Simulation summary

Q: What does DFT (r2SCAN) give for α-tetraphosphorus tetrasulfide?
A: The high-frequency dielectric constant ε∞ (r2SCAN) is 5.25.

Task: estimate the DFT (r2SCAN) result for In3GaO6 (space group #148).
Answer: high-frequency dielectric constant ε∞ (r2SCAN) 4.23

Q: What does DFT (r2SCAN) give for BaCu2GeSe4 (space group #152)?
A: The high-frequency dielectric constant ε∞ (r2SCAN) is 8.68.

Q: What does DFT (r2SCAN) give for CaCu2O4 (space group I41/a)?
A: The high-frequency dielectric constant ε∞ (r2SCAN) is 8.08.

Task: estimate the DFT (r2SCAN) result for GaAl2P3 (space group #9).
Answer: high-frequency dielectric constant ε∞ (r2SCAN) 8.05

Q: What does DFT (r2SCAN) give for thallium indium sulfide-III (space group #194)?
A: The high-frequency dielectric constant ε∞ (r2SCAN) is 8.76.
As measured, TlInS2 (C2/c) has an electronic permittivity of 6.55 (in the basal plane, 300 K, Wemple-DiDomenico fit to the visible and near-infrared index).

Task: estimate the DFT (r2SCAN) result for β-trisilicon tetranitride.
Answer: high-frequency dielectric constant ε∞ (r2SCAN) 4.00
In experiments on it, the electronic permittivity is 4.

Task: estimate the DFT (r2SCAN) result for TlAlSe2 (space group I4/mcm).
Answer: high-frequency dielectric constant ε∞ (r2SCAN) 7.42

Task: estimate the DFT (r2SCAN) result for KHoSe2 (space group #166).
Answer: high-frequency dielectric constant ε∞ (r2SCAN) 5.03

Q: What does DFT (r2SCAN) give for MgHg2Te3 (space group #9)?
A: The high-frequency dielectric constant ε∞ (r2SCAN) is 9.27.

Task: estimate the DFT (r2SCAN) result for Sr2HfO4 (space group #138).
Answer: high-frequency dielectric constant ε∞ (r2SCAN) 3.76

Q: What does DFT (r2SCAN) give for wurtzite-derived Zn2PN3?
A: The high-frequency dielectric constant ε∞ (r2SCAN) is 5.02.

Task: estimate the DFT (r2SCAN) result for PbTiTeO6 (space group #163).
Answer: high-frequency dielectric constant ε∞ (r2SCAN) 4.67

Task: estimate the DFT (r2SCAN) result for ScSb15O24 (space group #6).
Answer: high-frequency dielectric constant ε∞ (r2SCAN) 4.76

Q: What does DFT (r2SCAN) give for In4SiO8 (space group #12)?
A: The high-frequency dielectric constant ε∞ (r2SCAN) is 3.99.

Task: estimate the DFT (r2SCAN) result for Al7SbC32N16H32Br24 (space group #5).
Answer: high-frequency dielectric constant ε∞ (r2SCAN) 3.13

Task: estimate the DFT (r2SCAN) result for tellurium(IV) fluoride (TeF4) (space group #19).
Answer: high-frequency dielectric constant ε∞ (r2SCAN) 2.63

Task: estimate the DFT (r2SCAN) result for Cd2SeS (space group #33).
Answer: high-frequency dielectric constant ε∞ (r2SCAN) 5.88

Q: What does DFT (r2SCAN) give for CaZnSi3O8 (space group #2)?
A: The high-frequency dielectric constant ε∞ (r2SCAN) is 2.63.

Q: What does DFT (r2SCAN) give for copper zinc silicon selenide (Cu2ZnSiSe4) (space group #31)?
A: The high-frequency dielectric constant ε∞ (r2SCAN) is 8.01.

Q: What does DFT (r2SCAN) give for Ag2HgSiSe3S (space group #8)?
A: The high-frequency dielectric constant ε∞ (r2SCAN) is 8.17.

Q: What does DFT (r2SCAN) give for Cd3PCl3 (space group #164)?
A: The high-frequency dielectric constant ε∞ (r2SCAN) is 4.46.

Q: What does DFT (r2SCAN) give for Cs4SeCl2 (space group I41/amd)?
A: The high-frequency dielectric constant ε∞ (r2SCAN) is 2.80.

Q: What does DFT (r2SCAN) give for LiAgTiF6 (space group P-31c)?
A: The high-frequency dielectric constant ε∞ (r2SCAN) is 2.68.

Task: estimate the DFT (r2SCAN) result for beta-K2SO4-type dibarium silicate.
Answer: high-frequency dielectric constant ε∞ (r2SCAN) 3.35

Q: What does DFT (r2SCAN) give for Ba2SrTeO6 (space group #148)?
A: The high-frequency dielectric constant ε∞ (r2SCAN) is 3.63.

Task: estimate the DFT (r2SCAN) result for K2AgVSe4 (space group Fddd).
Answer: high-frequency dielectric constant ε∞ (r2SCAN) 5.49

Q: What does DFT (r2SCAN) give for KZn4P3 (space group #166)?
A: The high-frequency dielectric constant ε∞ (r2SCAN) is 9.11.

Task: estimate the DFT (r2SCAN) result for lead zirconate titanate 50/50 (Pb2ZrTiO6) (space group #107).
Answer: high-frequency dielectric constant ε∞ (r2SCAN) 6.02
In experiments on PbZr0.5Ti0.5O3 (perovskite, P4mm), the electronic permittivity is 5.64 (film, spectroscopic ellipsometry).

Task: estimate the DFT (r2SCAN) result for CsSbCl4 (space group P2/c).
Answer: high-frequency dielectric constant ε∞ (r2SCAN) 3.19

Q: What does DFT (r2SCAN) give for zabuyelite (Li2CO3) (space group C2/c)?
A: The high-frequency dielectric constant ε∞ (r2SCAN) is 2.33.

Task: estimate the DFT (r2SCAN) result for Pb7CdTi8O24 (space group #221).
Answer: high-frequency dielectric constant ε∞ (r2SCAN) 7.49